Computed values

Q: What does DFT (PBEsol) give for ScCu2PS2 (space group I4/mmm) (-1% uniaxial strain along [100])?
A: The volume is 17.7 Å³/atom.

Q: What does PBE+D4 give for ordered Mg$_{0.2}$Cd$_{0.2}$Zn$_{0.6}$Te (space group R3m)?
A: The volume is 30.6 Å³/atom.

Q: What does DFT (PBEsol) give for LaBiFe$_2$O$_6$ (space group R3) (+0.8% isotropic strain within the (0001) plane) (remark: doubtful)?
A: The volume is 11.4 Å³/atom.

Task: estimate the rigid-ion Morse (force field) result for ordered Ba$_{0.5}$Sr$_{0.5}$TiO$_3$ (space group P4/mmm) (uniaxial strain ∥ [001]: -0.8%).
Answer: volume 12.4 Å³/atom

Q: What does r²SCAN+D3(BJ) give for MgCd$_2$SnO$_4$ (space group Amm2) (uniaxial strain ∥ [010]: +1%)?
A: The volume is 14.9 Å³/atom.

Q: What does PET-MAD-S 1.6 (machine-learned potential) give for B2 LuAu?
A: The volume is 21.3 Å³/atom.
Experiment gives it a volume of 21.35 Å³/atom (diffraction).

Q: What does DFT (PBEsol) give for ordered Ta$_{0.125}$Nb$_{0.875}$C (space group Fmm2)?
A: The volume is 11.3 Å³/atom.

Q: What does SevenNet-l3i5+D3(BJ) (machine-learned potential) give for alpha-CuInSe$_2$?
A: The volume is 24.4 Å³/atom.
In experiments on it, the volume is 24.30 Å³/atom (293 K, diffraction).

Task: estimate the PET-OMat-S (machine-learned potential) result for Be$_3$ZnSe$_4$ (space group P$\bar{4}$3m).
Answer: volume 18.9 Å³/atom

Task: estimate the SevenNet-0 (machine-learned potential) result for Li$_3$PO$_4$ (space group I4/mmm).
Answer: volume 8.1 Å³/atom
As measured, Li3PO4 (Pnma) has a volume of 9.89 Å³/atom (diffraction).

Q: What does DFT (PBE) give for Te (space group Pm-3m)?
A: The volume is 32.7 Å³/atom.
In experiments on Te (P3121), the volume is 33.94 Å³/atom (diffraction).

Task: estimate the PBE+D3(BJ) result for TiPTe$_3$ (space group R$\bar{3}$).
Answer: volume 26.0 Å³/atom

Task: estimate the PET-MAD-S 1.6 (machine-learned potential) result for Hf$_3$Nb$_3$Al$_2$C$_4$ (space group P$\bar{3}$m1).
Answer: volume 14.3 Å³/atom

Task: estimate the DFT (PBE) result for A15 V$_3$Ga.
Answer: volume 13.7 Å³/atom

Task: estimate the PET-MAD-S 1.6 (machine-learned potential) result for Nb$_3$Mo$_3$PtAl (space group Pmm2) (uniaxial strain ∥ [100]: -2%).
Answer: volume 16.1 Å³/atom

Q: What does DFT (r2SCAN) give for PdNi$_3$Ge$_2$Si$_2$ (space group Pm)?
A: The volume is 13.3 Å³/atom.

Task: estimate the PET-OMat-S (machine-learned potential) result for FePt$_2$Ni$_9$ (space group P4/mmm) (uniaxial strain ∥ [001]: +2%).
Answer: volume 11.8 Å³/atom

Q: What does CHGNet 0.3.0 (machine-learned potential) give for AgAlO$_2$ (space group R$\bar{3}$m)?
A: The volume is 10.9 Å³/atom.
When AgAlO2 (P63/mmc) is measured, the volume is 11.09 Å³/atom (diffraction).

Q: What does WC give for ordered KTa$_{0.5}$Nb$_{0.5}$O$_3$ (space group Fm$\bar{3}$m)?
A: The volume is 12.7 Å³/atom.

Q: What does DFT (r2SCAN) give for Heusler MnCu$_2$In?
A: The volume is 14.7 Å³/atom.
When MnCu2In (Fm-3m) is measured, the volume is 15.02 Å³/atom (diffraction).

Q: What does revPBE+D3(BJ) give for Mg2Pb (space group Fm-3m)?
A: The volume is 25.6 Å³/atom.
Measurements on Mg2Pb (Fm-3m) find a volume of 26.62 Å³/atom (diffraction).

Task: estimate the DFT (PBEsol) result for Cs2SnI6 (space group Fm-3m) (-1% uniaxial strain along [001]).
Answer: volume 42.7 Å³/atom
When unstrained Cs2SnI6 (Fm-3m) is measured, the volume is 43.67 Å³/atom (293 K, diffraction).

Q: What does DFT (PBEsol) give for ordered ScIn$_{0.5}$Ga$_{0.5}$O$_3$ (space group P$\bar{3}$m1) (-2% isotropic strain within the (0001) plane)?
A: The volume is 11.8 Å³/atom.

Task: estimate the DFT (PBEsol) result for Pb$_2$SnTiO$_6$ (space group P4mm) (at 6 gigapascals).
Answer: volume 12.5 Å³/atom